Calculated properties

PbGa2O4 (Cc), (001) in-plane biaxial strain of -0.75%; PBE0@PBE; calculated smallest direct gap: 5.591 eV
1T-HfS2 (P-3m1), +1.5% biaxial strain in the (0001) plane; DFT (PBEsol); calculated smallest direct gap: 1.626 eV
Sc2BiAlO6 (P-6m2); mBJ; calculated smallest direct gap: 2.557 eV
zinc-blende AlN, (001) in-plane biaxial strain of +1.6%; HSE06 hybrid DFT; calculated smallest direct gap: 5.272 eV; vs experimental value: AlN (F-43m): smallest direct gap = 5.93 eV (film, spectroscopic ellipsometry)
Sc2CS (R3m); DFT (PBE); calculated smallest direct gap: 0.803 eV
In2Ga3AlN6 (P3m1); DFT (PBEsol); calculated smallest direct gap: 0.457 eV
MoWTe4 (P-6m2); DFT (PBE); calculated smallest direct gap: 0.817 eV
InS (P63/mmc); HSE06 hybrid DFT; calculated smallest direct gap: 1.498 eV; vs experimental value: InS (Pnnm): smallest direct gap = 2.44 eV (single crystal, 300 K, optical measurements)
ordered GaTe0.5S0.5 (Ima2), (001) in-plane biaxial strain of -0.75%; DFT (PBE) (remark: doubtful: the gap is so narrow that the bands may be crossed or inverted); calculated smallest direct gap: 0.029 eV
BaSrZr2O6 (P4/mmm), -0.75% biaxial strain in the (001) plane; DFT (PBEsol); calculated smallest direct gap: 3.455 eV
ordered WSe0.25S1.75 (Cm), -3.6% equibiaxial strain in (100), other strain components zero; DFT (PBE); calculated smallest direct gap: 1.221 eV
Se (P3_121); PBE+D3(BJ); calculated smallest direct gap: 0.477 eV; vs experimental value: smallest direct gap = 1.95 eV (at an unstated temperature)
1T-HfSe2; GW (G0W0 from LDA); calculated smallest direct gap: 2.013 eV; vs experimental value: smallest direct gap = 2.02 eV (1T, reflectivity)
SnGeSe2 (Pmn21); rev-vdW-DF2; calculated smallest direct gap: 0.793 eV
RbAgAu6S4 (Cm), -2% uniaxial strain parallel to [010]; DFT (PBE); calculated smallest direct gap: 1.075 eV
ordered Si0.5Ge0.5 (P3m1); HSE06@PBE; calculated smallest direct gap: 1.559 eV